Simulation summary

compound & symmetry & theory & bulk modulus B0 [GPa] & experimental value \\
\hline
open-framework Si (Si24) & Cmcm & SCC-DFTB (tight binding) & 85 & bulk modulus = 91 GPa (powder, synchrotron X-ray diffraction in a diamond anvil cell) \\